[PBEsol] zinc-blende mercury(II) selenide [F-43m] (remark: without LO-TO splitting): highest phonon wavenumber at q = 0 (without LO–TO splitting) = 125 cm⁻¹ [lab value: highest zone-centre phonon = 132 cm⁻¹ (far-infrared reflectivity)]
[PET-OMAD-S (machine-learned potential)] RuNb2N3 [P-62m] (remark: without LO-TO splitting): highest phonon wavenumber at q = 0 (without LO–TO splitting) = 634 cm⁻¹